## C15 yttrium dialuminide
PET-OMAD-S (machine-learned potential) results
incompressibility: 74 GPa
expt.: bulk modulus 80 GPa

## CaAl<sub>2</sub>Ga<sub>2</sub> (P-3m1, no. 164)
DFT (r2SCAN) results
incompressibility: 51 GPa

## HfSiC<sub>2</sub> (R3m, no. 160)
PET-OMat-S (machine-learned potential) results
remark: doubtful: the cell is unstable against strain in DFT
incompressibility: 159 GPa

## wurtzite aluminium nitride, external pressure of 4.5 GPa
DFT (PBEsol) results
incompressibility: 219 GPa
expt.: AlN (P63mc) at ambient pressure: bulk modulus 201 GPa (ceramic, hot pressed, 1% porosity)

## B2 W<sub>0.5</sub>Mo<sub>0.5</sub> (Pm-3m, no. 221)
PET-OMAD-S (machine-learned potential) results
incompressibility: 279 GPa

## ZnCdTe2 (P-4m2)
DFT (LDA) results
incompressibility: 50 GPa

## Zr<sub>3</sub>NbC<sub>4</sub> (Pm-3m, no. 221)
DFT (PBEsol) results
incompressibility: 256 GPa

## NaFeAs (sodium iron arsenide) (P4/nmm, no. 129)
DFT (PBEsol) results
incompressibility: 52 GPa
expt.: bulk modulus 52.3 GPa (powder, synchrotron X-ray diffraction below 2.1 GPa)

## face-centered cubic palladium
BLYP results
incompressibility: 134 GPa
expt.: bulk modulus 190 GPa (298 K)

## ε-zirconium(II) hydride (I4/mmm, no. 139)
DFT (PBEsol) results
incompressibility: 141 GPa
expt.: bulk modulus 119 GPa (body-centred tetragonal, powder, synchrotron X-ray diffraction in diamond anvil cell)

## CuAu-ordered Ga<sub>0.5</sub>Al<sub>0.5</sub>N (P-4m2, no. 115)
DFT (PBEsol) results
incompressibility: 195 GPa

## MgO (magnesium monoxide) (Fm-3m, no. 225), external pressure of 6 GPa
DFT (PBEsol) results
incompressibility: 182 GPa
expt.: MgO (Fm-3m) at ambient pressure: bulk modulus 162.8 GPa (single crystal, adiabatic, ultrasonic)

## GeSiC2 (R3m), -2.4% biaxial strain in the (11-20) plane
DFT (PBEsol) results
incompressibility: 216 GPa

## GaBP<sub>2</sub> (R3m, no. 160), uniaxial [11-20] strain of +1.5%
DFT (PBEsol) results
incompressibility: 108 GPa

## rocksalt silver monochloride (Fm-3m, no. 225), external pressure of 2 GPa
PET-OMAD-S (machine-learned potential) results
incompressibility: 64 GPa
expt.: AgCl (Fm-3m) at ambient pressure: bulk modulus 42 GPa (300 K, isothermal, from elastic constants)

## ordered Cs<sub>0.75</sub>K<sub>0.25</sub>F (Pm-3m, no. 221)
DFT (PBE) results
incompressibility: 22 GPa

## BeZn2S3 (P3m1)
DFT (PBEsol) results
incompressibility: 83 GPa

## Y<sub>3</sub>AgIr<sub>2</sub> (P-3m1, no. 164)
DFT (LDA) results
incompressibility: 129 GPa

## rock-salt BaO (Fm-3m), at 6 GPa
DFT (PBEsol) results
incompressibility: 105 GPa
expt.: BaO (rock salt, Fm-3m) at ambient pressure: bulk modulus 73.97 GPa (296 K, adiabatic, Hill average of single-crystal constants, ultrasonic pulse)

## Ru2Rh (P-3m1)
DFT (PBEsol) results
incompressibility: 324 GPa

## cubic gallium monophosphide
DFT (PBEsol) results
incompressibility: 85 GPa
expt.: bulk modulus 88.2 GPa (300 K, from measured elastic constants)

## In2AlN3 (P-3m1), +2.4% uniaxial strain along [0001]
DFT (PBEsol) results
incompressibility: 187 GPa

## ordered Hf<sub>0.25</sub>Zr<sub>0.75</sub>N (P-6m2, no. 187)
PET-OMAD-S (machine-learned potential) results
incompressibility: 230 GPa

## B1 lanthanum monosulphide
DFT (PBE) results
incompressibility: 83 GPa
expt.: bulk modulus 89 GPa